According to r2SCAN+rVV10, Al2ZnGeP4 in Pmn2_1, No. 31 has a volume of 20.1 Å³ per atom.
According to r2SCAN+rVV10, CaNH in I4mm has a volume of 11.6 Å³ per atom.
According to r2SCAN, TiZrPb2O6 in P4mm, No. 99 has a volume of 13.8 Å³ per atom.
According to PBEsol, In9Ni2K in P6/mmm, No. 191 has a volume of 23.5 Å³ per atom. Experiment gives it a volume of 23.64 Å³/atom (293 K, diffraction).
At the r2SCAN level, MoK2S2 in R-3, No. 148 shows a volume of 25.1 Å³ per atom.
At the r2SCAN level, Rh3Tc2Li in Amm2, No. 38 shows a volume of 13.6 Å³ per atom.
According to r2SCAN, La3ScAl2H18 in P-3 has a volume of 9.9 Å³ per atom.
According to r2SCAN, Al2MgSi2 in P-3m1, No. 164 has a volume of 19.1 Å³ per atom.
At the r2SCAN+rVV10 level, Ga2InAsTe3 in Cm, No. 8 shows a volume of 29.9 Å³ per atom.
According to r2SCAN+rVV10, SrNa4As2 in R-3m, No. 166 has a volume of 25.0 Å³ per atom.
According to r2SCAN, ScBaKF6 in P3m1, No. 156 has a volume of 14.9 Å³ per atom.
According to r2SCAN+rVV10, SnMg5Sb2 in R-3m, No. 166 has a volume of 25.8 Å³ per atom.
At the r2SCAN level, PbSrO3 in Pm-3m, No. 221 shows a volume of 15.1 Å³ per atom. In the lab, PbSrO3 (Pnma) shows a volume of 14.54 Å³/atom (diffraction).
At the r2SCAN+rVV10 level, Be2Cs2O3 in P2_1/c, No. 14 shows a volume of 19.9 Å³ per atom.
According to PBEsol, Na2N2O5 in C2, No. 5 has a volume of 13.1 Å³ per atom.
At the r2SCAN+rVV10 level, Rb2TeI2Cl4 in P-1 shows a volume of 34.4 Å³ per atom.